DFT results

Within rMS-RPBEl, orthorhombic Sr4Pt3P (Pmm2) is found to have a formation energy per atom of -0.8 eV atom⁻¹.

Within DFT (PBEsol), tetragonal La2ScAlO6 (I4/m) is found to have a formation energy per atom of -3.5 eV atom⁻¹.

Within MGGAC, monoclinic Hf8Ni4As3P (Cm) (biaxial ε∥ = +1.5%, (001) plane) is found to have a density of states N(E) averaged over approximately EF ± 0.4 eV of 0.616 states/eV per atom.

Ge2Te5 (C2/m) was studied in DFT (PBEsol), where its average volume per atom equals 30 Å³ per atom.

Within r2SCAN meta-GGA, tetragonal AgCuHgGeS4 (I-4) (remark: doubtful: the gap is so narrow that the bands may be inverted) is found to have an electron effective mass of 0.07 m_0.

trigonal MoCrGaC (P-3m1) was studied in PBEsol+DMFT, where its max. long-lived d moment (PM state) equals 0.434 μB, its largest unscreened (instantaneous) d-shell local moment equals 1.981 μB and its mass enhancement factor equals 1.279.

orthorhombic HfSi3C4 (Amm2) (chemically ordered, Pm) was studied in evGW0@r²SCAN, where its median optical excitation energy equals 6.293 eV.

Within DFT-LDA, cubic TiTaFePt (F-43m) is found to have a calculated band-gap energy of 0.0 eV.

Within MS2, BaHfN2 (P4/nmm) (remark: doubtful) is found to have an electron effective mass of 0.29 m_0.

rhombohedral Zr3O (R-3c) (uniaxial strain ε = +0.75% along [11-20]) was studied in DFT-LDA, where its average volume per atom equals 17 Å³ per atom. In experiments on unstrained Zr3O (R-3c), the volume is 17.83 Å³/atom (diffraction).

Within DFT (PBEsol), tetragonal Cr2FeGaN (P4/mmm) (biaxial ε∥ = +1.2%, (001) plane) is found to have a density of states N(E) averaged over approximately EF ± 0.2 eV of 0.849 states/eV per atom, a spin polarization around the Fermi energy of -2.52 %, a largest on-site spin moment of 1.323 μB, a MCA energy (positive for easy-axis anisotropy) of 0.002 meV/atom, a K_MCA (> 0 for an easy axis) of 0.025 MJ/m³ and an element-resolved orbital moment for the most magnetic element of 0.061 μB.

Within PBEsol+DMFT, rhombohedral Y3Co7Cu2 (R-3m) is found to have a max. long-lived d moment (PM state) of 0.602 μB, a largest unscreened (instantaneous) d-shell local moment of 1.540 μB and a mass enhancement factor of 2.062.

hexagonal Ni3AuIn2 (P6/mmm) was studied in EV93, where its density of states N(E) averaged over approximately EF ± 0.2 eV equals 0.772 states/eV per atom.

tetragonal Ga2S3 (I41md) (uniaxial strain ε = -2% along [001]) was studied in DFT (PBEsol), where its hole effective mass (harmonic mean over directions) equals 0.595 m_0, its E_strained − E_unstrained equals 1.783 meV/atom and its longitudinal stress in uniaxial tension (+) or compression (−) equals -0.977 GPa.

C14H10N2 (P21/c) was studied in r²SCAN+D3(BJ), where its calculated Eg^dir equals 2.757 eV.

Within r2SCAN meta-GGA, orthorhombic Ag3Pd3InSb (Imm2) (under biaxial strain of +2.4% in the (010) plane, other dimensions fixed) is found to have a calculated band-gap energy of 0.0 eV.

tetragonal HfTiS4 (I-4) was studied in DFT (PBEsol), where its static dielectric constant equals 9.

Si-III was studied in Tersoff (force field) (remark: without LO-TO splitting), where its top zone-centre optical mode equals 516 cm^-1. Experimentally, Si (diamond cubic, Fd-3m) has a highest zone-centre phonon of 520 cm⁻¹ (single crystal, micro-Raman).

As2STe2 (R-3m) was studied in SCAN (remark: doubtful: it includes the strain energy of another functional's geometry), where its formation energy per atom equals -0.1 eV atom⁻¹.

Within MACE-MPA-0 (machine-learned potential), Cs2CuIrI6 (Fm-3m) (remark: without LO-TO splitting) is found to have a top zone-centre optical mode of 132 cm^-1.

monoclinic Sn6H18F2N2Pd (C2/m) (at 1.5 GPa) was studied in HSE06 hybrid DFT, where its calculated Eg^dir equals 3.321 eV.

Within DFT (PBEsol), tetragonal ReNi5Al (P4/mmm) (keeping the MnNi5Al lattice) is found to have a B0 of 218 GPa.

orthorhombic K2HfHF5 (Amm2) (at 16 GPa) was studied in HSE06 hybrid DFT, where its calculated Eg^dir equals 7.353 eV and its median optical excitation energy equals 15.56 eV.

trigonal HfZrCr4 (P-3m1) was studied in DFT (PBEsol), where its density of states N(E) averaged over approximately EF ± 0.4 eV equals 0.884 states/eV per atom.

μ-Mo6Co7 was studied in r2SCAN meta-GGA, where its magnetic moment per atom equals 0.9 Bohr magnetons per atom.

WNb3S7Te (Pm) was studied in HSE06 hybrid DFT, where its density of states N(E) averaged over approximately EF ± 0.4 eV equals 0.374 states/eV per atom.

Within OFR2, tetragonal VNi7 (I4/mmm) (remark: doubtful: it includes the strain energy of another functional's geometry) is found to have a formation energy per atom of -0.1 eV atom⁻¹.

Within r2SCAN meta-GGA, monoclinic WTiMo2O8 (Cm) is found to have a formation energy per atom of -2.3 eV atom⁻¹.

Within DFT-LDA, monoclinic W3Mo2N5 (Cm) (biaxial ε∥ = -0.5%, (001) plane) is found to have a density of states N(E) averaged over approximately EF ± 0.2 eV of 0.522 states/eV per atom.

In6AlN3As4 (R3m) was studied in DFT (PBEsol), where its density of states N(E) averaged over approximately EF ± 0.4 eV equals 0.341 states/eV per atom.

Within optB88-vdW, triclinic C10H6Br2AgI4N2 (P-1) (remark: doubtful: a missing or small moment may come from starting with too little spin, or none) is found to have a density of states N(E) averaged over approximately EF ± 0.4 eV of 0.117 states/eV per atom.

Within PET-OMat-S (machine-learned potential), monoclinic Ag3P11 (Cm) (biaxial ε∥ = -4.5%, (001) plane) is found to have an E_strained − E_unstrained of 26.73 meV/atom and an average in-plane normal stress (+ tensile, − compressive) of -4.804 GPa.